Calculated properties

Compound  Space group  System  Functional  Calculated E_gap [eV]  experiment
ordered GaTe0.5Se0.5  P63mc, #186  nanosheet, 2-layer-thick film  DFT-LDA  0.9  GaTe0.5Se0.5 (alloy, monoclinic, C2/m): band gap = 1.8 eV (nanostructure, photoluminescence)